Calculated properties

osmium digermanide (space group C2/m, #12); PBE0; theoretical band gap 0.86 eV
monoclinic magnesium tungsten oxide; B3LYP; static dielectric constant 14.1 [experimental value: static permittivity 18 (298 K, eps11 component, 5-500 kHz)]
CdBiO2Cl (space group P2_1/m, #11), geometry from r2SCAN plus rVV10 nonlocal correlation; evGW0; theoretical band gap 4.82 eV
manganese distannide (space group I4/mcm, #140); r²SCAN+D3; spin moment of Mn 3.50 μB [experimental value: ordered moment 2.33 μB (tetragonal, for Mn, 4.2 K)]
α-CsCl (space group Pm-3m); revPBE (remark: of the electrons alone, at long wavelengths); refractive index 1.59; birefringence 0.000 [experimental value: refractive index 1.6418 (cubic, at 589 nm, 298 K)]
D019 lanthanum trialuminide; DFT (r2SCAN); formation energy -0.48 eV/atom [experimental value: formation enthalpy -176 kJ/mol (powder, direct calorimetry)]
Na6Si3OS8 (space group P21/c); revPBE; volume 24.2 Å³/atom
La3Si2 (space group P4/mbm, #127); DFT (PBE); volume 28.0 Å³/atom
fct iron platinum; PBE0 (remark: in its own antiferromagnetic order); magnetic moment 0.00 μB/atom [experimental value: net moment 1.7 μB/atom]
A15 GaCr3 (space group Pm-3n, #223); DFT (r2SCAN); volume 14.3 Å³/atom [experimental value: volume 12.58 Å³/atom (diffraction)]
cobalt(II) carbonate (space group R-3c, #167); revTPSS; spin moment of Co 2.54 μB
ErPdBi (space group F-43m); r²SCAN+rVV10; lattice constant a 6.601 Å [experimental value: a = 6.595 Å (300 K, powder X-ray diffraction)]
sodium trititanate (space group P2_1/m, #11); BEEF-vdW (remark: without LO-TO splitting); highest zone-center phonon 867 cm-1
manganese aluminum oxide spinel; PBE0; bulk modulus 201 GPa [experimental value: bulk modulus 200 GPa (single crystal, Brillouin scattering)]
AlTa4C3 MAX phase; optB86b-vdW; lattice constant a 3.089 Å; lattice constant c 24.627 Å [experimental value: a = 3.108, c = 24.057 Å (polycrystal, XRD)]
Dy-211 (CuDy2BaO5); B3LYP (remark: 4f levels left out); theoretical band gap 3.66 eV